Computed values

Q: What does PET-MAD-S 1.6 (machine-learned potential) give for tetragonal In<sub>2</sub>NAs in P-4m2?
A: The mean atomic volume is 21.3 Å3/atom.

Q: What does DFT (r2SCAN) give for YScPb in I4/mmm (-0.75% biaxial strain in the (001) plane)?
A: The mean atomic volume is 26.9 Å3/atom.

Task: estimate the SevenNet-l3i5 (machine-learned potential) result for cubic CoCuAl in F-43m.
Answer: mean atomic volume 14.2 Å3/atom

Q: What does PBE+U give for monoclinic Sr<sub>2</sub>FeAs<sub>2</sub>O<sub>8</sub> in C2/m?
A: The mean atomic volume is 16.4 Å3/atom.

Task: estimate the DFT (PBE) result for GeSiN2O in Cm (+1.5% biaxial strain in the (001) plane).
Answer: mean atomic volume 13.5 Å3/atom

Q: What does DFT (r2SCAN) give for wurtzite ZnSe?
A: The mean atomic volume is 22.6 Å3/atom.
In the lab, it shows a volume of 22.39 Å³/atom (diffraction).

Task: estimate the SevenNet-l3i5 (machine-learned potential) result for orthorhombic ordered Mg<sub>0.5</sub>Zn<sub>0.5</sub>Se in Cmmm.
Answer: mean atomic volume 26.6 Å3/atom

Q: What does PET-OMAD-S (machine-learned potential) give for KCNSe in Pbcm?
A: The mean atomic volume is 22.1 Å3/atom.

Q: What does DFT (r2SCAN) give for trigonal PbSi<sub>5</sub>Ge<sub>6</sub> in P3m1 (-1.5% [0001] uniaxial strain)?
A: The mean atomic volume is 22.5 Å3/atom.

Task: estimate the DFT (r2SCAN) result for orthorhombic ordered In<sub>0.5</sub>Ga<sub>0.5</sub>Se in I222 (biaxial ε<sub>∥</sub> = +2.4%, (001) plane).
Answer: mean atomic volume 26.9 Å3/atom

Task: estimate the rev-vdW-DF2 result for Ge2BiSb3Te8 in Pm (-0.8% biaxial strain in the (001) plane).
Answer: mean atomic volume 31.3 Å3/atom

Task: estimate the DFT (LDA) result for L12 Ni<sub>3</sub>Fe.
Answer: mean atomic volume 10.3 Å3/atom
Measurements on Ni3Fe (Pm-3m) find a volume of 11.14 Å³/atom (diffraction).